Simulation summary

Task: estimate the r²SCAN result for Nb₃Rh (#223) ((001) in-plane biaxial strain of +1.5%).
Answer: density ρ 9.098 g/cm³, ⟨dNN⟩ 2.660 Å, shortest Nb nearest-neighbour distance 2.551 Å, first-shell Nb bond distance (max.) 3.188 Å and relative change in the (001) interplanar spacing -0.875 %

Task: estimate the r²SCAN result for Ta₄Ti₂C₃ (#157).
Answer: density ρ 11.66 g/cm³, ⟨dNN⟩ 2.163 Å, length of lattice vector a 5.347 Å, unit-cell parameter c 4.921 Å and average nearest-neighbor distance at the 3-coordinate Ti site 2.154 Å

Task: estimate the r²SCAN result for Ba₂SbBr (#123).
Answer: density ρ 4.713 g/cm³, ⟨dNN⟩ 3.411 Å, length of lattice vector a 4.959 Å, unit-cell parameter c 6.823 Å and average nearest-neighbor distance at the 6-coordinate Ba site 3.475 Å

Task: estimate the r²SCAN result for Pb₄CoCuAg₂N₂ (#139).
Answer: density ρ 9.847 g/cm³ and ⟨dNN⟩ 2.404 Å

Q: What does r²SCAN give for SrMg2Cu2 (I4/mmm)?
A: The density ρ is 3.968 g/cm³, the ⟨dNN⟩ is 2.745 Å, the length of lattice vector a is 4.330 Å, the unit-cell parameter c is 11.76 Å and the average nearest-neighbor distance at the 16-coordinate Sr site is 3.474 Å.

Task: estimate the r²SCAN result for Mn₂OsSn (#216).
Answer: density ρ 10.98 g/cm³, ⟨dNN⟩ 2.740 Å, length of lattice vector a 6.327 Å and average nearest-neighbor distance at the 8-coordinate Os site 2.740 Å

Q: What does r²SCAN give for NaCuHgSnSSe₃ (#1)?
A: The density ρ is 5.291 g/cm³, the ⟨dNN⟩ is 2.444 Å, the length of lattice vector a is 5.970 Å, the cell length b is 6.038 Å, the unit-cell parameter c is 7.194 Å and the avg. distance from Na to its 4 NNs is 2.756 Å.

Task: estimate the r²SCAN result for LiAg₂In₃O₆ (#12).
Answer: density ρ 6.354 g/cm³, ⟨dNN⟩ 2.040 Å, length of lattice vector a 5.704 Å, cell length b 9.882 Å, unit-cell parameter c 6.440 Å and lattice angle β of the conventional cell 107.3 deg

Experiment gives CaNi2P2 (I4/mmm) a = 3.916, c = 9.363 Å.
Task: estimate the r²SCAN result for CaNi2P2 (I4/mmm).
Answer: density ρ 5.175 g/cm³, ⟨dNN⟩ 2.411 Å, length of lattice vector a 3.888 Å, unit-cell parameter c 9.315 Å and average nearest-neighbor distance at the 4-coordinate Ni site 2.268 Å

Q: What does r²SCAN give for H₄MgCdO₄ (#1)?
A: The density ρ is 3.823 g/cm³, the ⟨dNN⟩ is 1.205 Å, the length of lattice vector a is 3.215 Å, the cell length b is 5.521 Å, the unit-cell parameter c is 5.918 Å and the avg. distance from Cd to its 6 NNs is 2.321 Å.

Task: estimate the r²SCAN result for Ga₂Al₃N₃As₂ (#44).
Answer: density ρ 4.629 g/cm³, ⟨dNN⟩ 2.033 Å, length of lattice vector a 3.480 Å, cell length b 17.32 Å, unit-cell parameter c 4.907 Å and average nearest-neighbor distance at the 4-coordinate N site 1.995 Å

Q: What does r²SCAN give for Fe3Rh (Pm-3m) (remark: not the ground state)?
A: The density ρ is 8.680 g/cm³, the ⟨dNN⟩ is 2.635 Å, the length of lattice vector a is 3.726 Å and the average nearest-neighbor distance at the 12-coordinate Fe site is 2.635 Å.

Q: What does r2SCAN+D3(BJ) give for HfTi₂SSe₅ (#156)?
A: The density ρ is 5.743 g/cm³, the ⟨dNN⟩ is 2.560 Å, the length of lattice vector a is 3.593 Å, the unit-cell parameter c is 18.14 Å and the average nearest-neighbor distance at the 6-coordinate Ti site is 2.559 Å.

Q: What does r²SCAN give for TiRuGe (#189)?
A: The density ρ is 8.216 g/cm³, the ⟨dNN⟩ is 2.531 Å, the length of lattice vector a is 6.558 Å, the unit-cell parameter c is 3.607 Å and the average nearest-neighbor distance at the 4-coordinate Ru site is 2.471 Å.

Task: estimate the r²SCAN result for SrHfAu₂Ga₂ (#187).
Answer: density ρ 10.33 g/cm³, ⟨dNN⟩ 2.772 Å, length of lattice vector a 4.456 Å, unit-cell parameter c 7.470 Å and average nearest-neighbor distance at the 14-coordinate Sr site 3.483 Å

Q: What does HSE06 give for Ca₆Ge₂O (#225)?
A: The density ρ is 3.013 g/cm³, the ⟨dNN⟩ is 2.592 Å, the length of lattice vector a is 9.603 Å and the average nearest-neighbor distance at the 12-coordinate Ge site is 3.395 Å.

Task: estimate the r²SCAN result for BaMg₃O₄ (#65).
Answer: density ρ 4.616 g/cm³, ⟨dNN⟩ 2.219 Å, length of lattice vector a 6.611 Å, cell length b 9.272 Å, unit-cell parameter c 3.219 Å and average nearest-neighbor distance at the 6-coordinate Ba site 2.508 Å

Experiment gives MnZrF6 (R-3) a density of 3.18 g/cm³ (hexagonal, LiSbF6 type, X-ray density) and a = 5.77, c = 14.14 Å (hexagonal, LiSbF6 type, X-ray powder diffraction).
Task: estimate the r²SCAN result for MnZrF₆ (#148).
Answer: density ρ 3.116 g/cm³, ⟨dNN⟩ 2.025 Å, length of lattice vector a 5.806 Å, unit-cell parameter c 14.25 Å and average nearest-neighbor distance at the 6-coordinate Zr site 2.015 Å

Task: estimate the r²SCAN result for Sn₂PbSi (#187).
Answer: density ρ 6.042 g/cm³, ⟨dNN⟩ 2.691 Å, length of lattice vector a 4.483 Å, unit-cell parameter c 14.93 Å and average nearest-neighbor distance at the 4-coordinate Pb site 2.856 Å

Q: What does r²SCAN give for Pt2PdGa (P4/mmm)?
A: The density ρ is 15.86 g/cm³, the ⟨dNN⟩ is 2.666 Å, the length of lattice vector a is 2.849 Å, the unit-cell parameter c is 7.305 Å and the average nearest-neighbor distance at the 12-coordinate Pd site is 2.839 Å.

Q: What does HSE06 give for TlBiS₂ (#160)?
A: The density ρ is 7.152 g/cm³, the ⟨dNN⟩ is 2.886 Å, the length of lattice vector a is 4.080 Å, the unit-cell parameter c is 23.07 Å and the avg. 1NN shell distance (S site) is 2.918 Å.

Q: What does r²SCAN give for AgAu₅In₂ (#139)?
A: The density ρ is 14.90 g/cm³, the ⟨dNN⟩ is 2.921 Å, the length of lattice vector a is 6.138 Å, the unit-cell parameter c is 7.821 Å, the avg. distance from Ag to its 12 NNs is 2.970 Å and the avg. distance from Au to its 12 NNs is 2.970 Å.

Q: What does r²SCAN give for Ti₄PtZn (#65)?
A: The density ρ is 7.849 g/cm³, the ⟨dNN⟩ is 2.728 Å, the length of lattice vector a is 4.386 Å, the cell length b is 9.900 Å, the unit-cell parameter c is 4.404 Å and the average nearest-neighbor distance at the 12-coordinate Ti site is 2.874 Å.

Task: estimate the r²SCAN result for W₃Rh (#71).
Answer: density ρ 17.54 g/cm³, ⟨dNN⟩ 2.664 Å, length of lattice vector a 3.272 Å, cell length b 4.390 Å, unit-cell parameter c 8.627 Å and average nearest-neighbor distance at the 14-coordinate Rh site 2.905 Å